First-principles data

Calculations on sodium aluminate (#122) with AFQMC yield an energy of cohesion of 5.398 eV/atom. With PBEsol, we obtain for ReCoGe (P63/mmc) a frequency of the lowest Γ-point optical mode (negative values denote imaginary frequencies) of -45.61 cm^-1. With rVV10, we obtain for ReMo₃S₄Se₂Te₂ (#156) (remark: without LO-TO splitting) a highest phonon wavenumber at q = 0 (without LO–TO splitting) of 414 cm^-1. Calculations on TiPt₅P (#123) (on the lattice of ScPt5P) with optB88-vdW yield a N(E) within ~0.2 eV of E_F of 0.651 states/eV per atom. Calculations on CaZnCl₄ (#88) with r2SCAN yield an electron effective mass of 0.44 m_e. Calculations on InTe (P-6m2) with HSE06+D3(BJ) yield a computed lowest direct bandgap of 0.984 eV. As measured, InTe (tetragonal TlSe-type, I4/mcm) has a band gap of 0.4 eV (77 K, scanning tunnelling spectroscopy). With PET-OMAD-S+D3(BJ) (machine-learned potential), we obtain for BSeCl (Amm2) (+2% uniaxial strain along [010]) (remark: doubtful: it relaxed to a cell whose proportions differ from the given one's by over 8%) an elastic strain energy of 0.444 meV atom⁻¹ and a σ (uniaxial, tension positive) of 0.318 GPa. With r2SCAN, we obtain for ZrNiSi4 (R-3m) a bulk resistivity at room temperature of 26.4 uOhm cm.